crystal  symmetry  system  measured  functional  remark  result
Pt2Al3  P-3m1  at 8 GPa  Pt2Al3 (P-3m1) at ambient pressure: melting point 1527 °C  DFT-r2SCAN  -  DOS near E_F (about ±0.2 eV) 0.158 states/eV per atom; T_m 1829 K
cubic Br6OsTl2  Fm-3m  -  -  DFT-r2SCAN  -  total magnetic moment per atom 0.22 Bohr magnetons per atom
stannite-type CuInSe4Zn2  -  at 0.5 GPa  -  DFT-PBE  -  atomic volume 24.3 Å³/atom
hexagonal N3NbTa2  P-62m  -  -  DFT-PBEsol  -  lattice parameter a 5.184 Å; c-axis lattice parameter 2.895 Å; calculated density 12.25 g/cc; average distance from each atom to its closest neighbor 2.082 Å; minimum distance from N to its nearest neighbors 2.046 Å; distance from nitrogen to the furthest atom in its first coordination sphere 2.152 Å
wurtzite magnesium monoxide  -  +5.4% shear strain between [1-100] and [0001]  unstrained MgO (rock-salt, Fm-3m): band gap 7.8 eV (approximate)  HSEsol  -  theoretical bandgap 4.85 eV
CaMgV2O6  Cmcm  -  -  DFT-r2SCAN  -  largest atomic spin magnetic moment 0.940 Bohr magnetons
MoNbS3Se  Pm  -  -  r²SCAN+rVV10  -  formation energy per atom -1.10 eV/atom
TiSiO4  P2  +3.6% biaxial strain in the (001) plane  -  DFT-PBE  -  distance from titanium to the furthest atom in its first coordination sphere 1.854 Å; out-of-plane strain normal to (001) -3.240 %
trigonal S3SeTiW  P3m1  -  -  DFT-PBEsol  -  DOS near E_F (about ±0.2 eV) 0.278 states/eV per atom
molybdic anhydride  -  2D form, -1% uniaxial strain in its plane, at right angles to a shortest lattice vector  -  MACE-MPA-0 (machine-learned potential)  -  strain energy E_s 0.330 meV atom⁻¹; uniaxial membrane stress (negative in compression) -0.609 N/m
monoclinic GeO8Si2Sn  C2  +3% biaxial strain in the (001) plane  -  HSE06@PBE  -  theoretical bandgap 5.14 eV
hexagonal germanium(IV) oxide  P63/mmc  -  GeO2 (P42/mnm): volume 9.20 Å³/atom (diffraction)  AM05  -  atomic volume 20.8 Å³/atom
Tb2Fe3Ge2Si3  Ibam  -  -  DFT-PBE  -  formation energy per atom -0.58 eV/atom
trigonal Ga7InP8  P3m1  +1% biaxial strain in the (0001) plane  -  DFT (LDA)  -  out-of-plane strain normal to (0001) -0.395 %
rhombohedral Al3Ga2P3Sb2  R3m  -  -  DFT (LDA)  -  atomic volume 23.0 Å³/atom
monoclinic Cd2S3Te3Zn4  Cm  +2% biaxial strain in the (001) plane  -  DFT-PBE  -  m_e* 0.09 m_0
monoclinic CrO2Pd  C2/m  +2% biaxial strain in the (001) plane  -  PET-OMat-S (machine-learned potential)  doubtful  strain energy E_s 7.336 meV atom⁻¹; mean in-plane normal stress in the tension-positive convention 4.907 GPa
trigonal strontium magnesium niobate  P-3m1  -0.5% uniaxial strain along [11-20]  -  WC  doubtful  hole effective mass m_h* harmonically averaged over directions 1.231 m_0
stannous selenide  -  2D form  -  GLLB-SC  doubtful  m_e* 0.13 m_0
orthorhombic ReSSe  Imm2  -  -  PBE+D3(BJ)  -  calculated density 8.852 g/cc; average distance from each atom to its closest neighbor 2.427 Å; lattice parameter a 3.138 Å; unit-cell parameter b 24.41 Å; c-axis lattice parameter 5.824 Å; average distance from the Re site to its 6 nearest neighbors 2.465 Å
Co2NBr  P3m1  -  -  DFT-PBEsol  doubtful  lattice parameter a 3.216 Å; c-axis lattice parameter 6.030 Å; calculated density 6.512 g/cc; average distance from each atom to its closest neighbor 1.964 Å
GeSi3O8  P3  -  -  DFT-r2SCAN  -  atomic volume 16.1 Å³/atom
orthorhombic Ge2HfNiSi2  F222  -  -  RPBE  -  DOS near E_F (about ±0.2 eV) 0.568 states/eV per atom
MoS4Ta  -  2D form  -  DFT (LDA)  -  work function Φ 6.09 eV
orthorhombic Ge2O6Sn  C222  on the lattice of Ti2SnO6  -  PBEsol0  -  theoretical minimum direct band gap 3.832 eV
SnS  Fm-3m  on the lattice of PbS  unstrained SnS (alpha): bulk modulus 36.6 GPa  MACE-MPA-0 (machine-learned potential)  -  B_0 39 GPa
Tl3Pb  P63/mmc  -  -  DFT-r2SCAN  -  theoretical bandgap 0.00 eV
orthorhombic zirconium titanate  Pmmn  -  -  PBEsol+U+D3(BJ)-ATM  -  atomic volume 10.2 Å³/atom
Hf2ZrCN2  C2  Imm2 order  -  PET-OMAD-S (machine-learned potential)  -  atomic volume 11.8 Å³/atom
rhombohedral FeNi  R-3m  -  -  DFT-PBEsol  -  formation energy per atom 0.01 eV/atom
trigonal Co2Mo2NiSi4  P3m1  -1.5% biaxial strain in the (0001) plane  -  DFT-PBEsol  -  DOS near E_F (about ±0.2 eV) 0.422 states/eV per atom; strain energy E_s 6.174 meV atom⁻¹; mean in-plane normal stress in the tension-positive convention -4.995 GPa
Hg3S2Se  P3m1  -  -  PET-MAD-S 1.6+D3(BJ) (machine-learned potential)  -  G_H 12.06 GPa; aggregate Young's modulus Y (VRH) 33.65 GPa; elastic stiffness coefficient c11 70.47 GPa; elastic stiffness coefficient c12 48.58 GPa; elastic stiffness coefficient c13 40.10 GPa; elastic stiffness coefficient c33 82.75 GPa